First-principles data

Calculations on CsKHgO2 in I4mm with DFT-LDA yield a calculated lowest direct band-gap energy E_dir of 1.977 eV.

With SevenNet-0 (machine-learned potential), we obtain for AgInSnO4 in #82 an elastic constant C44 of 15.30 GPa and a polycrystalline Poisson's ratio ν (Hill average) of 0.406.

Calculations on Ba2NiPdO6 in #164 with PBEsol+U (remark: doubtful: the cell and its end members may not have kept one structure) yield an energy relative to the composition-weighted average of BaNiO3 and BaPdO3 in their P63/mmc forms of -1.651 meV/atom.

Calculations on In2Ga3P2As3 in #44 ((001) biaxial strain, ε∥ = +2%, ε⊥ = 0) with DFT (PBEsol) yield an E_strain of 8.543 meV/atom and a mean biaxial stress (tension positive) of 2.763 GPa.

Calculations on MgCd3STe3 in #38 (at the lattice parameters of MgZn3STe3) with HSE06 hybrid DFT yield a calculated Eg of 1.75 eV.

With r2SCAN meta-GGA, we obtain for Ra2YBiO6 in C2/m a static dielectric constant ε0 of 23.4.

With DD-r2SCANH, we obtain for lanthanum yttrium oxide (LaYO3) in #164 ([0001] axis strained uniaxially by +1%) a calculated lowest direct band-gap energy E_dir of 6.302 eV.

With r2SCAN meta-GGA, we obtain for BaVPO6 in #149 an orientationally averaged effective hole mass (harmonic average) of 1.391 m0.

With r2SCAN meta-GGA, we obtain for NbZr2TiN4 in Pmm2 a formation enthalpy of -1.68 eV atom⁻¹.

With r2SCAN+SOC, we obtain for MoSi2-type Zr2Pd in #139 a V/N of 20.0 Å3/atom. When it is measured, the volume is 19.87 Å³/atom (diffraction).

Calculations on lithium platinate (Li2PtO3) in #12 with r2SCAN+D3(BJ)-ATM yield an average electronic part of the relative permittivity of 5.048 and a zero-frequency electronic refractive index (directional average) of 2.247.

Calculations on Mg2WCu3 in #123 with WC (remark: doubtful: it includes the strain energy of another functional's geometry) yield a formation enthalpy of 0.11 eV atom⁻¹.

Calculations on Mg2ScPt3 in #123 with DFT (PBEsol) yield a formation enthalpy of -0.97 eV atom⁻¹.

With r2SCAN meta-GGA, we obtain for GaAl2P3 in #156 (at a pressure of 8 GPa) a calculated Eg of 1.71 eV.

Calculations on BaAgP in P-6m2 (-3% uniaxial strain along [0001]) with PET-MAD-S 1.6 (machine-learned potential) yield a V/N of 25.7 Å3/atom. In experiments on unstrained BaAgP (P63/mmc), the volume is 25.76 Å³/atom (diffraction).

Calculations on Cd5SeTe4 in #160 ((0001) plane strained biaxially by -3%) with PET-OMat-S (machine-learned potential) (remark: without LO-TO splitting) yield a highest Γ-point phonon frequency of 179 cm^-1.